Computed values

At the DFT (r2SCAN) level, Mg3V6C2N6 [P-31m, no. 162] shows a modulus of rigidity of 157.4 GPa and a modulus of elasticity in tension of 379 GPa.

At the r2SCAN+rVV10 level, CuTeSeCl [P2_1/c, no. 14] shows a DOS effective mass of electrons mde of 1.51 mₑ, a m*e along the lightest axis of 0.73 mₑ, a heaviest principal electron mass of 5.22 mₑ, an energy separation to the next conduction band at the CBM of 0.51 eV, a hole density-of-states effective mass of 3.84 mₑ and a hole effective mass in the lightest direction of 1.65 mₑ.

Experimentally, ZrNI (Pmmn) has a density of 5.31 g/cm³ (FeOCl type, X-ray density, X-ray powder diffraction). According to rev-vdW-DF2, alpha-ZrNI has a density of 5.29 g/cc and a decomposition energy ΔEd (compound minus competing phases) of -116 meV per atom.

At the DFT (r2SCAN) level, TiP-type HfAs shows a formation energy from the elements of -1.2 eV/atom.

At the Boltzmann equation in PET-OMAD, on a structure that the potential relaxed and DFT didn't level, PbBi2S4 [Pnma] (temperature: 300) shows a MLIP-BTE fraction of phonon thermal conductivity arising from intermode tunneling at 300 K of 41 %, a fraction of the scattering of heat-carrying phonons arising from four-phonon (4ph) processes at 300 K in a Boltzmann transport calculation with a machine learning interatomic potential (MLIP) of 14 % and a phonon mean free path at 50% cumulative lattice thermal conductivity at 300 K (BTE, machine-learning potential) of 5.9 nm.

Experimentally, NaInI4 (P21/c) has a volume of 42.34 Å³/atom (diffraction). According to r2SCAN+rVV10, NaInI4 [Pmn21] has a volume per atom of 42 Å³ per atom.

According to HSE06+D3, NaH2SI [Pmma, no. 51] has a volume per atom of 22 Å³ per atom.

According to DFT (r2SCAN), LaCoSi3 [I4mm, no. 107] has an intrinsic resistivity at 300 K of 28 μΩ-cm.